Formula, Symmetry, System, measured, Method, Result
TiO2, P3221, -, TiO2 (P42/mnm): volume 10.40 Å³/atom (diffraction), GGA-PBEsol, volume 19.7 Å³ per atom
Hf2TiC3, I4/mmm, -, -, PET-OMat-S (machine-learned potential), lowest Γ-point phonon frequency excluding acoustic modes (imaginary reported as negative) 128.8 cm^-1
Sr2MnO4, I4/mmm, +2.25% shear strain between [100] and [001], -, LDA, average distance from each atom to its closest neighbor 2.047 angstrom; shortest bond length from O to its first coordination sphere 1.855 angstrom; first-shell O bond distance (max.) 1.928 angstrom
CdZnHf2O6, "R3, rhombohedral", -, -, MACE-MPA-0 (machine-learned potential), volume 12.7 Å³ per atom
Sr2HfTiO6, "Pmm2, orthorhombic", -1.5% biaxial strain in the (001) plane, -, r²SCAN, electron effective mass 1.80 mₑ
CaCo6Sb3As, "P-6m2, hexagonal", -, -, GGA-PBE, largest atomic spin magnetic moment 0.340 μ_B
TiSi2C3, "P3m1, trigonal", -, -, GGA-PBEsol, volume 11.2 Å³ per atom
YNbO4, P-4m2, -, "YNbO4 (monoclinic fergusonite, C2/c): band gap 4.55 eV (powder, UV-vis diffuse reflectance)", HSE, calculated smallest direct gap 3.469 eV